Calculated properties

When Hf4TiC2N3 [R3m] is calculated with DFT (PBEsol), the volume is 11.4 A^3/atom.
We ran EAM (force field) on Ni3Pt3Fe2 [P4mm] (+1% biaxial strain parallel to (001)) and found that its volume is 12.2 A^3/atom.
When NbYCS [R3m] (P = 6 GPa) is calculated with PET-MAD-S 1.6 (machine-learned potential), the volume is 15.3 A^3/atom.
We ran revPBE on SnSiO4 [Cmmm] and found that its volume is 10.5 A^3/atom.
When FeVSb [F-43m] is calculated with DFT (PBEsol), the volume is 15.7 A^3/atom.
When bcc Ir is calculated with vdW-DF, the volume is 15.7 A^3/atom. As measured, Ir (Fm-3m) has a volume of 14.15 Å³/atom (diffraction).
We ran GFN1-xTB (tight binding) on GaAl4As4Sb [R3m] (-2.4% biaxial strain in the (0001) plane) and found that its volume is 22.2 A^3/atom.
When SnPbO2Se [I4mm] is calculated with MACE-MPA-0 (machine-learned potential), the volume is 18.0 A^3/atom.
When Mg3ZnF8 [Cmmm] is calculated with DFT (PBE), the volume is 11.8 A^3/atom.
We ran DFT (LDA) on Zn2CaSb2 [P-3m1] (+3% biaxial strain parallel to (0001)) and found that its volume is 24.8 A^3/atom. In experiments on unstrained Zn2CaSb2 (P-3m1), the volume is 25.50 Å³/atom (diffraction).
When cubic spinel In2ZnS4 is calculated with DFT (PBEsol), the volume is 21.2 A^3/atom. As measured, it has a volume of 21.21 Å³/atom (diffraction).
We ran WC on Mo2NbTa [P2/m] and found that its volume is 16.5 A^3/atom.
When Pb3SnI8 [P3m1] is calculated with rev-vdW-DF2, the volume is 42.0 A^3/atom.
When RuW [P4/mmm] is calculated with DFT (PBE), the volume is 15.0 A^3/atom.
When ZnCdS2 [R3m] (-1.5% biaxial strain parallel to (10-10)) is calculated with DFT (PBEsol), the volume is 21.6 A^3/atom.
We ran DFT (PBEsol) on AlInAsSb [R3m] and found that its volume is 28.5 A^3/atom.